DFT-PBEsol predicts that MgHgPb2As3P in P1, triclinic has a volume of 28.5 Å³ per atom.

DFT-PBEsol gives Zn2BN2Cl in C2/c, monoclinic an electron effective mass of 0.37 electron masses.

DFT-r2SCAN gives ScInZnSe3 in Cmcm (remark: doubtful) an electron effective mass of 0.79 electron masses.

BEEF-vdW gives CoNi3Si8 in Pm-3m, cubic a volume of 13.2 Å³ per atom.

DFT-PBEsol predicts that Ta2VSi2Ge in Cmmm, orthorhombic has a formation energy of -0.24 eV per atom.

r2SCAN+rVV10 gives orthorhombic CuGeO3 (remark: not the ground state) a magnetic moment of 0.20 μB per atom.

PBEsol+D3(BJ) predicts that 3C-AlN (-0.5% uniaxial deformation along [111]) has a volume of 10.4 Å³ per atom. Measurements on unstrained AlN (P63mc) find a volume of 10.43 Å³/atom (diffraction).

DD-r2SCANH+SOC predicts that AsP3 in R3, rhombohedral has a calculated band gap of 1.58 eV.